| Compound | Symmetry | System | Method | Remark | Result | experiment |
|---|---|---|---|---|---|---|
| layered perovskite Sr2TiO4 | - | +2% equibiaxial strain in (110) | PW91 | - | energy relative to the unstrained cell 8.551 meV/atom; mean in-plane stress, positive in tension 4.712 GPa | - |
| rhombohedral graphite (C) | R-3m | started as C2/m | rev-vdW-DF2 | - | volume 8.7 Å³/atom | volume 8.74 Å³/atom (diffraction) |
| BaAg2ZrTe4 | Cmm2, orthorhombic | +1% strain applied along the [010] axis | AM05 | - | hole mass (harmonic mean over directions) 0.578 m_e | - |
| Ti3CN2 | P-3m1 | +0.8% biaxial strain in the (0001) plane | GFN1-xTB (tight binding) | - | volume 9.5 Å³/atom | - |
| SnPbSeTe | P4/mmm, tetragonal | +3% strain applied along the [001] axis | DFT (r2SCAN) | - | mean transverse strain -0.207 % | - |
| MgCd2Cu2HgO6 | Cm | - | DFT (r2SCAN) | - | net moment 0.17 μB/atom | - |
| ScBN2 | Pmma | - | rev-vdW-DF2 | - | volume 10.0 Å³/atom | - |
| SrFBr | P63/mmc, hexagonal | - | DFT-PBEsol | - | volume 22.2 Å³/atom | - |
| oP10-FeB4 | - | - | RPBE | - | density of states within about 0.2 eV of the Fermi level 0.346 states/eV per atom | - |
| Co2Ni3Si10 | I4/mmm, tetragonal | -4.5% equibiaxial strain in (001) | optB88-vdW | - | density of states within about 0.4 eV of the Fermi level 0.226 states/eV per atom | - |
| WMoTe4 | - | freestanding sheet, uniaxially strained by -1% along a shortest lattice vector | DFT-PBE | - | density of states at the Fermi level 0.215 states/eV per atom | - |
| Hf2GeSiO8 | Pmmm, orthorhombic | - | DFT-PBEsol | - | energy of formation -2.79 eV/atom | - |
| In3GaO6 | R-3, rhombohedral | R-3 atomic arrangement with 50% mixed pairs | WC | doubtful: it includes the strain energy of another functional's geometry | energy relative to the R3 order 7.723 meV/atom | - |
| CaMg4La | F-43m, cubic | - | DFT-PBEsol | - | density of states within about 0.2 eV of the Fermi level 0.648 states/eV per atom | - |
| GeSiO4 | P-421m | +1% uniaxial strain along [001] | DFT-PBEsol | - | mean transverse strain -0.327 % | - |
| Y2BiNbO7 | Imma, orthorhombic | - | BLYP | - | hole mass (harmonic mean over directions) 2.520 m_e | - |
| ZrTiMo2Si4 | Pmm2, orthorhombic | -1% strain applied along the [001] axis | DFT-PBE | - | volume 15.8 Å³/atom | - |
| NbCrN2 | P4/mmm, tetragonal | -3% strain applied along the [100] axis | DFT (LDA) | - | calculated band gap 0.00 eV | - |
| MoV4C5 | R-3m, rhombohedral | pressurized to 8 GPa | DFT-PBEsol | - | density of states within about 0.2 eV of the Fermi level 0.565 states/eV per atom | - |
| spinel Zr3N4 | - | - | HSE06@PBE | - | calculated band gap 1.76 eV | Zr3N4 (cubic (c-Zr3N4), I-43d): band gap 1.6 eV |
| BiInSb4Te9 | - | freestanding sheet, in-plane εxx = εyy = +1.6% | HSE06@PBE | - | calculated smallest direct gap 1.094 eV | - |
| Ta2Co2O6F | Fd-3m, cubic | - | PBE+U | - | net moment 0.53 μB/atom | - |
| FePO4 | Cmcm | - | DFT (r2SCAN) | not the ground state | largest spin moment on one atom 4.187 μB | FePO4 (Pnma): ordered moment 4.15 μB (for Fe, at 2 K, by neutron diffraction, on a powder) |
| delta-AuSn | P63/mmc | - | PET-OMAD-S (machine-learned potential) | - | lowest optical phonon at the zone centre (negative if imaginary) 48.74 cm⁻¹ | - |